First-principles data

| formula | space group | system | functional | remark | result | experiment |
|---|---|---|---|---|---|---|
| titanium mononitride | - | [110], [001] shear strain component = +5.4% | MEAM (force field) | - | energy relative to the unstrained cell 12.98 meV/atom; shear stress 7.989 GPa | - |
| platinum diselenide | - | two-dimensional crystal | hybrid DFT (HSE06) | - | electron affinity 4.19 eV | - |
| 15R-SiC | R3m | -0.5% biaxial strain in the (0001) plane | mBJ | - | mean electron effective mass 0.39 m_e | unstrained SiC (15R, R3m): electron mass = 1 m_e |
| TiCrO2Cl2 | No. 25 | - | r²SCAN+rVV10 | - | net magnetic moment 0.67 μB/atom | - |
| Hg2SnSe4 (mercury tin selenide) | No. 82 | - | DFT (LDA) | - | formation energy -0.27 eV/atom | - |
| Ba7Cr2Al2Ge9 | Fmm2 | - | DFT (PBE) | - | largest spin moment on one atom 3.260 μB | - |
| GeScSbSe4 | - | two-dimensional crystal | DFT (LDA) | - | calculated smallest direct gap 0.876 eV | - |
| ReMoO6 | P4/nmm | - | rSCAN | doubtful: it includes the strain energy of another functional's geometry | energy relative to the P4212 order -11.09 meV/atom | - |
| IrPt2PdSi4 (iridium platinum palladium silicide) | No. 6 | biaxial ε∥ = +2%, (001) plane | DFT (r2SCAN) | - | longest distance from Pd to its first shell of neighbours 2.934 Å; strain normal to the (001) plane -1.699 % | - |
| B2 LaZn | - | - | PET-MAD-S 1.6 (machine-learned potential) | - | bulk modulus 43 GPa | - |
| MnBi2Te4 (manganese bismuth telluride) | - | two-dimensional crystal | DFT (r2SCAN) | - | ionization energy 4.93 eV | - |
| Ba2SrSn3O9 | P-3m1 | - | DFT (LDA) | - | hole mass (harmonic mean over directions) 0.989 m_e | - |
| Y2Mn2O7 (yttrium manganese oxide) | No. 227 | - | DFT (LDA) | - | net magnetic moment 0.55 μB/atom | saturation moment per atom = 0.4818 μB (powder, 5 K, magnetization versus field) |
| TmEuB12 | P4/mmm | - | PBE+U | - | volume 10.0 Å³/atom | - |
| copper(II) oxide | No. 131 | - | DFT (PBEsol) | - | bulk modulus 164 GPa | - |
| Pb2SnTiO6 (lead tin titanium oxide) | No. 99 | - | r²SCAN+rVV10 | - | elastic constant C13 91.90 GPa; elastic constant C33 154.7 GPa; elastic constant C44 51.13 GPa; Poisson's ratio (Hill average) 0.295; longitudinal speed of sound in a polycrystal 5.082 km/s; transverse speed of sound in a polycrystal 2.742 km/s | - |